When trigonal In₆PAs₅ (P3m1) is calculated with DFT-r2SCAN, the lattice constant a is 4.296 Å, the lattice constant c is 21.02 Å, the density is 5.409 g/cm³ and the mean distance to the nearest neighbour is 2.621 Å.
In experiments on MoS2 (R3m), the volume is 17.68 Å³/atom (diffraction). When 3R-MoS2 (R3m) is calculated with DFT (LDA), the volume is 16.8 Å³ per atom.
When orthorhombic Ge₅Si₉ (Imm2) (+1.12% shear strain between [100] and [001]) is calculated with DFT (LDA), the calculated band gap is 0.22 eV.
In the lab, unstrained Si3N4 (P31c) shows a volume of 10.49 Å³/atom (diffraction). When α-silicon nitride (+1% biaxial strain in the (0001) plane) is calculated with SevenNet-l3i5 (machine-learned potential), the volume is 10.8 Å³ per atom.
We ran DFT (LDA) on trigonal ordered WSe₀.₇₅Te₁.₂₅ (P3m1) (+0.8% biaxial strain in the (0001) plane) and found that its calculated band gap is 0.59 eV.
We ran PET-OMat-S (machine-learned potential) on YAl4BN6 (P3m1) and found that its volume is 11.0 Å³ per atom.
When trigonal Al₅InAs₆ (P3m1) is calculated with HSE06@PBE, the calculated band gap is 1.75 eV.
When monoclinic ordered In₀.₅GaAl₀.₅Se₃ (Cm) is calculated with DFT-PBE, the formation energy is -0.56 eV per atom.
When FeCoNi2 (Pmma) is calculated with AM05, the magnetic moment is 1.36 μB per atom.
When hexagonal ordered Mg₀.₇₅Zn₀.₂₅Se (P-6m2) is calculated with MACE-MPA-0 (machine-learned potential), the shear modulus (Hill average) is 18.93 GPa, the Young's modulus (Hill average) is 50.19 GPa, the elastic constant C11 is 77.29 GPa, the elastic constant C12 is 55.74 GPa, the elastic constant C13 is 27.63 GPa and the elastic constant C33 is 65.48 GPa.
When In2AlBZrO6 (R3m) is calculated with DFT-PBEsol (remark: doubtful: it relaxed to a cell whose proportions differ from the given one's by over 8%), the calculated band gap is 1.46 eV.
When trigonal ordered K₁.₅Na₀.₅TeO₃ (P-3) (-3.6% biaxial strain in the (0001) plane) is calculated with DFT-PBEsol, the hole mass (harmonic mean over directions) is 2.146 m_e, the energy relative to the unstrained cell is 13.70 meV/atom and the mean in-plane stress, positive in tension is -3.468 GPa.
When a sheet of ZrS2 (+1.2% uniaxial strain in its plane, at right angles to a shortest lattice vector) is calculated with GFN1-xTB (tight binding), the lowest optical phonon at the zone centre (negative if imaginary) is 156.6 cm⁻¹.
We ran MACE-MPA-0 (machine-learned potential) on FeSi-type ruthenium monosilicide and found that its volume is 13.2 Å³ per atom.
We ran DFT-r2SCAN on cubic ScLiAg₂Cl₆ (Fm-3m) (at 4.5 GPa) and found that its hole mass (harmonic mean over directions) is 1.192 m_e.
When cubic indium nitride (F-43m) is calculated with DFT (LDA), the energy relative to the wurtzite structure is 10.73 meV/atom.
We ran DFT (LDA) on Al3SbP2 (Cc) (remark: doubtful) and found that its hole mass (harmonic mean over directions) is 0.320 m_e.
We ran SevenNet-l3i5 (machine-learned potential) on monoclinic In₈N₇Sb (Cm) and found that its lowest optical phonon at the zone centre (negative if imaginary) is 29.88 cm⁻¹.
When tetragonal Zn₃AuMn₄ (P4/mmm) is calculated with LAK, the magnetic moment is 1.93 μB per atom.
When LaAgNi (P-6m2) is calculated with PET-OMat-S (machine-learned potential), the formation energy is -0.22 eV per atom.
Measurements on TiO2 (TiO2 (B), C2/m) find a band gap of 3.0 eV (n-type). We ran DFT-PBE on titanium dioxide(B) (-3% biaxial strain in the (001) plane, other dimensions held) and found that its calculated band gap is 2.98 eV.
We ran PBE+D3(BJ) on trigonal TiSSe (P-3m1) and found that its volume is 19.2 Å³ per atom.
When VSnPtSe6 (P3m1) (+2% biaxial strain in the (0001) plane) is calculated with rev-vdW-DF2, the strain normal to the (0001) plane is -2.573 %.
When monoclinic ordered ZrS₀.₂₅Se₁.₇₅ (C2) is calculated with DFT-PBE, the electron effective mass is 1.01 electron masses.